Calculated properties

Sc4Fe2InAl (Pmmm), biaxially strained by -1.2% in the (010) plane; PBE; volume 17.8 Å3/atom
ZrTa4C5 (R-3m), uniaxially strained by +0.8% along [0001]; PBEsol; calculated VBM–CBM gap 0.00 eV
InAl3O6 (R-3); PBEsol (remark: without LO-TO splitting); ω_max(Γ) 707 cm⁻¹
GeSb2Se4 (R-3m); rVV10; average DOS within approximately ±0.2 eV of the Fermi level 0.227 states/eV per atom; relative energy E_rel (reference: I-4m2 structure) 108.5 meV per atom
NbWSSe3 (P3m1); r2SCAN+rVV10; average DOS within approximately ±0.2 eV of the Fermi level 0.433 states/eV per atom
TaNbCo6 (P-6m2), uniaxially strained by -1.2% along [0001]; PET-OMat-S (machine-learned potential); energy difference ΔE with respect to the unstrained lattice 1.729 meV per atom; σ (uniaxial, tension positive) -3.933 GPa
WMo3Te8 (P-6m2), -3% uniaxial strain along [11-20]; optB86b-vdW; calculated VBM–CBM gap 0.59 eV
β-Si3N4 (P63/m), -2.4% biaxial strain in the (0001) plane; r2SCAN+rVV10; calculated Eg^dir 4.807 eV; vs experimental value: unstrained Si3N4 (Fd-3m): band gap 5.05 eV
AlN (F-43m); PBE; volume 10.7 Å3/atom; vs experimental value: AlN (P63mc): volume 10.43 Å³/atom (diffraction)
Ga6PAs3Sb2 (Cm); PBEsol; volume 20.2 Å3/atom
BiSb3SeTe5 (R3m); MACE-MPA-0+D3(BJ) (machine-learned potential); elastic modulus C44 25.38 GPa
Ga2AlPAs2 (P3m1); MACE-MPA-0 (machine-learned potential); volume 22.6 Å3/atom
GaY2BSb4 (Pm); optB88-vdW; calculated VBM–CBM gap 0.00 eV
Ba2BiTaO6 (I4/m), +2.4% uniaxial strain along [001], other dimensions held; PET-OMAD-S (machine-learned potential) (remark: without LO-TO splitting); ω_max(Γ) 727 cm⁻¹
magnetite (Fe3O4) (Fd-3m), pressurized to 8 GPa; PET-OMat-S (machine-learned potential); volume 10.9 Å3/atom; vs experimental value: Fe3O4 (Fd-3m) at ambient pressure: volume 10.56 Å³/atom (diffraction)
Mg4SnZnO6 (P2/m); PBEsol; volume 10.6 Å3/atom
sinoite (Si2N2O); GW (G₀W₀@PBE); calculated VBM–CBM gap 7.09 eV
NiSnO2Cl2, two-dimensional structure, +1.5% uniaxial strain along the shortest lattice vector; LDA; cell parameter a 3.384 Å; lattice constant b 3.955 Å; mean NN distance 2.151 Å; out-of-plane distance between the outermost atoms 5.112 Å; smallest first-neighbour distance of oxygen 2.006 Å; d_max from O to its first coordination shell 2.215 Å
defect chalcopyrite CdGa2Se4, biaxially strained by -1% in the (110) plane; LDA; calculated Eg^dir 1.239 eV; vs experimental value: unstrained CdGa2Se4 (thiogallate, I-4): smallest direct gap 2.32 eV (300 K, allowed transition, optical)
Hg5Se4Te (Imm2); optB88-vdW (remark: without LO-TO splitting); ω_max(Γ) 164 cm⁻¹
Cd3ZnS2Se2 (Pm); r²SCAN; hole effective mass (harmonic mean over directions) 0.333 mₑ
SrAu5 (P6/mmm), -0.75% uniaxial strain along [0001]; PBE; mean transverse strain ε_trans 0.325 %
rock-salt SnTe (Fm-3m), +1.6% uniaxial strain along [110]; PBEsol; energy difference ΔE with respect to the unstrained lattice 1.287 meV per atom; σ (uniaxial, tension positive) 0.831 GPa
PbCdSSe (Pmm2), lattice parameters set to PbZnSSe values; r²SCAN; calculated VBM–CBM gap 0.71 eV
HfTiO4 (I-4m2), pressurized to 2.5 GPa; PBEsol (remark: without LO-TO splitting); ω_max(Γ) 697 cm⁻¹
rock-salt NiO, biaxially strained by -1.2% in the (001) plane; WC (remark: not the ground state); near-EF spin polarization 0.31 %
MoSeTe (P-3m1); LDA; calculated Eg^dir 1.260 eV
KLaCrO3 (C2), biaxially strained by +0.8% in the (001) plane; PBEsol (remark: doubtful: the gap is so narrow that the bands may be crossed or inverted); calculated VBM–CBM gap 0.12 eV
MgZn3O4 (P3m1), -3% uniaxial strain along [0001]; PBE (remark: without LO-TO splitting); ω_max(Γ) 569 cm⁻¹
ScInAl2O6 (R3); MACE-MPA-0 (machine-learned potential); bulk elastic modulus 190 GPa
Mn4HgO8 (C2/m); PBE; volume 18.6 Å3/atom
ScCuCr2S4 (P4/mmm), pressurized to 2.5 GPa; r²SCAN; net magnetic moment μ 0.00 μ_B/atom